First-principles data

tetragonal BeLiNaGeSe4 (I-4), -1% [001] uniaxial strain / HSE06 / mean atomic volume: 23.0 A^3/atom
cubic Ru3PuC (Pm-3m) / PBEsol / mean atomic volume: 13.9 A^3/atom
orthorhombic tin (Sn) (Cmcm), under biaxial strain of +3% in the (001) plane / r2SCAN / mean atomic volume: 39.7 A^3/atom; vs experiment: unstrained Sn (I41/amd): volume = 27.05 Å³/atom (diffraction)
MoCo (R-3m) / PBEsol (remark: not the ground state) / mean atomic volume: 12.8 A^3/atom